Computed values

| compound | symmetry | case | theory | result | experiment |
|---|---|---|---|---|---|
| Y4AsSb2Se | Imma, #74 | Imma order with 46% unlike pairs | HSE06 hybrid DFT | N(E) within ~0.4 eV of EF 0.227 states/eV per atom | - |
| CrCs2ClBr5 | I4mm, #107 | spins alternating (110) planes | DFT (PBEsol) | total magnetic moment per atom 0.00 μB/atom | - |
| NbHf2LuO8 | I-4m2, #119 | - | mBJ | hole effective mass mh* harmonically averaged over directions 5.091 m0 | - |
| Mg2In2O5 | P63/mmc | - | HSE06 hybrid DFT | me* 0.29 m0 | - |
| Ni7Ta | Fm-3m, #225 | - | DFT (PBEsol) | atomic volume 11.2 Å^3/atom | - |
| TiNb2N3 | Immm, #71 | - | r²SCAN+D3(BJ) | atomic volume 10.2 Å^3/atom | - |
| GaNiV6 | Pm-3, #200 | - | DFT (PBEsol) | total magnetic moment per atom 0.14 μB/atom | - |
| chalcopyrite copper gallium telluride | I-42d, #122 | +3% uniaxial strain along [100] | GLLB-SC | hole effective mass mh* harmonically averaged over directions 0.150 m0 | CuGaTe2 (I-42d): hole mass = 0.65 m_e (powder, doped, 300 K, density-of-states mass from measured Seebeck and Hall data) |